{"formula": "Tl2SnSiTe4", "sg": "P21/c", "xc": "r2SCAN+rVV10", "bulk elastic modulus [GPa]": 18}
{"formula": "ZrSiSe", "sg": "P4/nmm", "xc": "PBEsol", "bulk elastic modulus [GPa]": 118, "experimental value": "bulk modulus = 80 GPa (tetragonal P4/nmm, 298 K, Birch-Murnaghan fit, B0' = 16, high-pressure synchrotron XRD)"}
{"formula": "titanite-type CaSi2O5", "sg": "C2/c", "xc": "r2SCAN", "bulk elastic modulus [GPa]": 181, "experimental value": "bulk modulus = 178.2 GPa (titanite structure, A2/a, isothermal, high-pressure phase, K' fixed at 4, high-pressure X-ray diffraction)"}
{"formula": "BiB3O6", "sg": "Pna21", "xc": "r2SCAN", "bulk elastic modulus [GPa]": 149, "experimental value": "BiB3O6 (C2): bulk modulus = 38 GPa (high-pressure powder XRD)"}